Computed values

tetragonal ordered Mg₀.₂Hg₀.₈S [I4̄m2, No. 119] by MACE-MPA-0 (machine-learned potential) (remark: without LO-TO splitting) => highest-frequency Γ mode without LO–TO splitting 308 cm^-1
SnSe2, sheet by MACE-MPA-0 (machine-learned potential) (remark: without LO-TO splitting) => highest-frequency Γ mode without LO–TO splitting 220 cm^-1
Si5Ge3 [P-43m], -1.5% uniaxial strain along [110] by GFN1-xTB (tight binding) (remark: without LO-TO splitting) => highest-frequency Γ mode without LO–TO splitting 421 cm^-1
TiSnS3Se [P3m1] by PET-OMat-S+D3(BJ) (machine-learned potential) (remark: without LO-TO splitting) => highest-frequency Γ mode without LO–TO splitting 348 cm^-1
β-SiC by SCAN (remark: without LO-TO splitting) => highest-frequency Γ mode without LO–TO splitting 789 cm^-1; vs measured: highest zone-centre phonon 797.5 cm⁻¹ (3C (zinc blende), 292 K, FTIR reflectance)
cubic Al3 Mn1 [Pm3̄m, No. 221] by BLYP (remark: without LO-TO splitting) => highest-frequency Γ mode without LO–TO splitting 338 cm^-1
CuAu-ordered GaAlN2 [P-4m2], -1% biaxial strain in the (001) plane by vdW-DF (remark: without LO-TO splitting) => highest-frequency Γ mode without LO–TO splitting 674 cm^-1
tetragonal ordered ZnSe₀.₅Te₀.₅ [P4̄m2, No. 115] by DFT-PBE (remark: without LO-TO splitting) => highest-frequency Γ mode without LO–TO splitting 199 cm^-1
tetragonal P1 Ta1 [I4₁md, No. 109] by MACE-MPA-0 (machine-learned potential) (remark: without LO-TO splitting) => highest-frequency Γ mode without LO–TO splitting 335 cm^-1; vs measured: highest zone-centre phonon 411 cm⁻¹ (single crystal, Raman at room temperature)
monoclinic Cd5 S5 Se1 Zn1 [P2, No. 3] by SevenNet-l3i5 (machine-learned potential) (remark: without LO-TO splitting) => highest-frequency Γ mode without LO–TO splitting 276 cm^-1
cubic Cd1 Li1 [Pm3̄m, No. 221] by MACE-MPA-0 (machine-learned potential) (remark: without LO-TO splitting) => highest-frequency Γ mode without LO–TO splitting 286 cm^-1
TaNbC2 [P-6m2], +0.8% biaxial strain in the (0001) plane by DFT (LDA) (remark: without LO-TO splitting) => highest-frequency Γ mode without LO–TO splitting 708 cm^-1
zinc-blende AlP [F4̄3m, No. 216], (001) biaxial strain, ε∥ = +2.25%, ε⊥ = 0 by RPBE (remark: without LO-TO splitting) => highest-frequency Γ mode without LO–TO splitting 398 cm^-1; vs measured: unstrained AlP (F-43m): zone-centre TO phonon 54.6 meV (300 K)
CsCl-type LuHg by DFT-PBE (remark: without LO-TO splitting) => highest-frequency Γ mode without LO–TO splitting 79 cm^-1
NaTl-type LiIn by DFT-PBEsol (remark: without LO-TO splitting) => highest-frequency Γ mode without LO–TO splitting 285 cm^-1
rhombohedral Al1 As1 B1 N1 [R3m, No. 160], -0.75% (0001) biaxial strain by DFT-PBE (remark: without LO-TO splitting) => highest-frequency Γ mode without LO–TO splitting 843 cm^-1
L12 Pd₃Sn by revPBE (remark: without LO-TO splitting) => highest-frequency Γ mode without LO–TO splitting 181 cm^-1
vacancy-ordered double perovskite Cs₂SnCl₆ by DFT-PBE (remark: without LO-TO splitting) => highest-frequency Γ mode without LO–TO splitting 279 cm^-1; vs measured: highest zone-centre phonon 308 cm⁻¹ (vacancy-ordered double perovskite, powder, Raman spectroscopy)
cubic Ag1 Mg1 N1 Sr1 [F4̄3m, No. 216] by PET-OMat-S (machine-learned potential) (remark: without LO-TO splitting) => highest-frequency Γ mode without LO–TO splitting 183 cm^-1
hexagonal As1 Ta1 [P6̄m2, No. 187] by DFT-PBEsol (remark: without LO-TO splitting) => highest-frequency Γ mode without LO–TO splitting 250 cm^-1; vs measured: As1 Ta1 (I41md): highest zone-centre phonon 261 cm⁻¹ (at room temperature, by polarised Raman scattering, on a single crystal)
epsilon-Fe, +1.5% (0001) biaxial strain by PET-MAD-S 1.6 (machine-learned potential) (remark: without LO-TO splitting) => highest-frequency Γ mode without LO–TO splitting 304 cm^-1
orthorhombic Mo3 S8 Ta1 [Imm2, No. 44] by GFN1-xTB (tight binding) (remark: doubtful: it relaxed to a cell whose proportions differ from the given one's by over 8%; without LO-TO splitting) => highest-frequency Γ mode without LO–TO splitting 408 cm^-1
orthorhombic B1 N1 [Fmm2, No. 42], 1 GPa by DFT (LDA) (remark: without LO-TO splitting) => highest-frequency Γ mode without LO–TO splitting 1400 cm^-1; vs measured: B1 N1 (hexagonal layered (h-B1 N1), P63/mmc) at ambient pressure: highest zone-centre phonon 1365 cm⁻¹ (powder, Raman spectroscopy)
cubic CsSnBr₃ [Pm3̄m, No. 221], -2% axial strain in the [110] direction by PBE+D3(BJ) (remark: without LO-TO splitting) => highest-frequency Γ mode without LO–TO splitting 62 cm^-1
rhombohedral ordered AlAs₀.₂₅Sb₀.₇₅ [R3m, No. 160], +3% (0001) biaxial strain by DFT-PBEsol (remark: without LO-TO splitting) => highest-frequency Γ mode without LO–TO splitting 344 cm^-1
triclinic Ge1 S3 Se1 Sn1 [P1, No. 1] by SevenNet-l3i5 (machine-learned potential) (remark: without LO-TO splitting) => highest-frequency Γ mode without LO–TO splitting 359 cm^-1
tetragonal Nb1 O4 Sc1 [P4̄m2, No. 115] by PET-OMat-S (machine-learned potential) (remark: without LO-TO splitting) => highest-frequency Γ mode without LO–TO splitting 629 cm^-1
rock-salt GaN by DFT-r2SCAN (remark: doubtful; without LO-TO splitting) => highest-frequency Γ mode without LO–TO splitting 297 cm^-1; vs measured: GaN (F-43m): highest zone-centre phonon 552 cm⁻¹
cubic Rh3 Zr1 [Pm3̄m, No. 221], cell parameters taken from VRh₃ by DFT-PBEsol (remark: without LO-TO splitting) => highest-frequency Γ mode without LO–TO splitting 286 cm^-1
hexagonal F1 Hf1 In1 N2 [P6̄m2, No. 187] by PET-MAD-S 1.6 (machine-learned potential) (remark: without LO-TO splitting) => highest-frequency Γ mode without LO–TO splitting 767 cm^-1
trigonal C5 Mo2 Si3 [P3m1, No. 156] by MACE-MPA-0 (machine-learned potential) (remark: without LO-TO splitting) => highest-frequency Γ mode without LO–TO splitting 721 cm^-1
cubic B1 Sc3 Sn1 [Pm3̄m, No. 221], +1% axial strain in the [111] direction by DFT-PBEsol (remark: without LO-TO splitting) => highest-frequency Γ mode without LO–TO splitting 486 cm^-1